## HfVSe2Te2 (P2/m, no. 10)
r²SCAN+D3(BJ) results
ρ: 6.980 g/cm^3
average nearest-neighbour interatomic distance: 2.649 Å
a: 6.439 Å
unit cell dimension b: 3.662 Å
c lattice constant: 6.489 Å
conventional-cell β: 92.44 deg

## BaCa2PAs (P4mm), on the lattice of BaCa2PSb
PBEsol results
remark: without LO-TO splitting
maximum zone-center phonon frequency (no LO-TO splitting): 312 cm-1

## CaBiTe3 (C2/m, no. 12)
LDA results
remark: doubtful: the gap is so narrow that the bands may be inverted
direction-averaged hole mass mh (harmonic mean): 0.292 m0

## Sc2Co3Ga (R-3m, no. 166), at 2.5 GPa
HSE03 results
lowest zone-center optical phonon frequency (negative if imaginary): 96.91 cm-1

## ZrPt2Ni (P4/mmm, no. 123)
r²SCAN+SOC results
DOS within ~0.2 eV of EF: 0.253 states/eV per atom

## beta-TeO3, +0.8% uniaxial strain along [0001]
GW (G0W0@HSE06) results
calculated energy band gap: 3.84 eV
observed: unstrained TeO3 (R-3c): optical gap 3.1 eV (at an unstated temperature, by diffuse reflectance)

## Sn2SiGe3 (P3m1, no. 156)
PET-MAD-S 1.6 (machine-learned potential) results
modulus of rigidity (Hill average): 29.72 GPa
aggregate Young's modulus Y (VRH): 75.99 GPa
C11: 98.68 GPa
C12: 39.18 GPa
C13: 31.56 GPa
C33: 112.8 GPa

## NbZr2TiN4 (Pmm2, no. 25), on the lattice of HfZr2TiN4
PBEsol results
DOS within ~0.2 eV of EF: 0.376 states/eV per atom